DFT results

Task: estimate the VASP (PBEsol) result for Be-doped (10^18.7 cm⁻³) GaAs alloyed with 40% GaP and grown at 850 °C with an anion share of 0.7 (remark: in holes, at the solubility limit).
Answer: base-10 logarithm of the doping limit per cm³ 20.57

Task: estimate the DFT-r2SCAN result for tetragonal Y2O2BrCl (space group P4mm).
Answer: net magnetization 0.00 μ_B/atom

Q: What does DFT-r2SCAN give for the (2 1 1) surface of rock salt ZrSe (space group Fm-3m) (remark: perhaps lowered by a distortion)?
A: The specific surface energy is 0.20 J/m^2.

Task: estimate the DFT code (LDA) result for Si-face 3C-SiC(111) terminated with 2/3 ML OH and 1/3 ML H under −3% strain.
Answer: grafting energy -0.720 eV per site

Q: What does r2SCAN+rVV10 give for monoclinic BaSrZnCl6 (space group P21)?
A: The net magnetization is 0.00 μ_B/atom.

Q: What does HSE (25% exact exchange in Si, 33% in Ge) defect energies with mass action give for silicon containing 10^17.15 indium atoms per cm³ and grown at 1050 °C?
A: The base-10 logarithm of the hole concentration per cm³ is 16.80.

Task: estimate the DFT-r2SCAN result for EuYAl4 (space group F-43m).
Answer: maximum local magnetic moment 6.89 μB, magnetization 0.00 T, unsigned degree of spin polarisation at E_F 0.0 % and E(lowest non-FM order) − E(FM) -19 meV per magnetic atom

Q: What does DFT-r2SCAN give for orthorhombic NbCo2B (space group Cmcm)?
A: The E_f is -0.38 eV/atom.

Q: What does DFT-PBEsol give for TlCu5Se3 (space group P21/m)?
A: The net magnetization is 0.00 μ_B/atom.

Task: estimate the VASP (PBE) result for ⅔ H + ⅓ Br on Si(111) at +0.5% strain.
Answer: grafting energy -0.245 eV per site and electron affinity (EA) 4.57 eV

Task: estimate the r2SCAN+rVV10 result for tetragonal KLi2TaTe4 (space group I-42m).
Answer: E_f -0.76 eV/atom

Task: estimate the r2SCAN+rVV10 result for orthorhombic dicesium trisulfide (space group Cmc21).
Answer: V/N 33.4 A^3/atom
In experiments on it, the volume is 34.21 Å³/atom (diffraction).

Q: What does r2SCAN+rVV10 give for the (0 0 1) surface of tetragonal CsHf3H4Te2 (space group P4/mmm) (differently terminated)?
A: The specific surface energy is 0.64 J/m^2.

Task: estimate the DFT-PBE result for the (10-10) surface of hcp elemental ruthenium.
Answer: vacuum work function 4.78 eV
Experiment gives it a work function of 4.6 eV (single crystal, (10-10) face, recommended from several methods).

Task: estimate the DFT-r2SCAN result for the (0 0 1) surface of tetragonal YVSi (space group P4/nmm).
Answer: vacuum work function 2.68 eV

Task: estimate the vdW-DF-cx result for monoclinic Zr3ICl2 (space group C2/m).
Answer: calculated energy band gap 0.00 eV

Q: What does DFT-PBE give for the (111) surface of RhHg2 (space group P4/mmm)?
A: The specific surface energy is 0.76 J/m^2.

Task: estimate the DFT-r2SCAN result for RbBaBiF6 (space group Cm).
Answer: V/N 18.6 A^3/atom

Q: What does r2SCAN+D4 give for tetragonal UWO6 (space group P4)?
A: The net magnetization is 0.00 μ_B/atom.

Q: What does r2SCAN+U ΔSCF, scaled to measurement give for monoclinic Sr2PO3N (space group C2/m)?
A: The estimated energy of the first 4f–5d absorption band of Eu²⁺ is 2.53 eV.

Q: What does DFT-r2SCAN give for hexagonal Pd6Ge2P (space group P-6)?
A: The ρ is 10.14 g/cm³, the cohesive energy per atom is 4.48 eV/atom and the electronic density of states at the Fermi level N(E_F) is 0.182 per eV per atom.

Task: estimate the DFT-r2SCAN result for tetragonal Rb2BeGeO4 (space group I-4).
Answer: net magnetization 0.00 μ_B/atom

Q: What does r2SCAN+rVV10 give for the (0 0 1) surface of D022-TiGa3?
A: The specific surface energy is 1.78 J/m^2.

Q: What does r2SCAN+rVV10 give for the (0001) surface of rhombohedral KLaPt4 (space group R-3m)?
A: The vacuum work function is 2.37 eV.

Q: What does B3LYP-D3(BJ) saddle energies with OrbMol vibrations in transition-state theory and a hole-coating simulation give for BMe(OCH2CF3)(NMe2), 375 °C?
A: The log10 of the saturation exposure for the hole, in Pa·s is 6.28.

Q: What does DD-RSH-CAM, with the vacuum from r2SCAN+rVV10 give for the (0 0 1) surface of tetragonal KPbOF (space group P4/nmm)?
A: The DD-RSH-CAM ionization potential is 6.04 eV and the EA (DD-RSH-CAM) is 0.62 eV.

Q: What does DFT-r2SCAN give for hexagonal Be4WO7 (space group P63mc)?
A: The ρ is 5.04 g/cm³, the ΔE vs. competing phases is 30 meV atom⁻¹ and the cohesive energy per atom is 6.31 eV/atom.

Q: What does DFT-PBE give for tetragonal SrRh2Ge2 (space group I4/mmm)?
A: The ρ is 7.49 g/cm³, the ΔE vs. competing phases is -258 meV atom⁻¹, the cohesive energy per atom is 4.89 eV/atom and the electronic density of states at the Fermi level N(E_F) is 0.30 per eV per atom.

Q: What does DFT-r2SCAN give for TmAlO3 (space group Pnma)?
A: The ρ is 8.18 g/cm³ and the ΔE vs. competing phases is 0 meV atom⁻¹.

Q: What does DFT-r2SCAN give for orthorhombic gadolinium orthoborate (space group Pnma) (remark: the magnetic order is undecided)?
A: The net magnetization is 0.00 μ_B/atom.
As measured, GdBO3 (C2/c) has a saturation moment per atom of 1.32 μB (powder, 2 K, magnetisation saturated in 9 T).

Task: estimate the DFT-r2SCAN result for rhombohedral RbSb(BO3)2 (space group R-3).
Answer: ρ 4.01 g/cm³, ΔE vs. competing phases -2 meV atom⁻¹ and cohesive energy per atom 5.48 eV/atom

Q: What does DFT-r2SCAN give for orthorhombic BaSrScAlPo5 (space group Cmc21)?
A: The net magnetization is 0.00 μ_B/atom.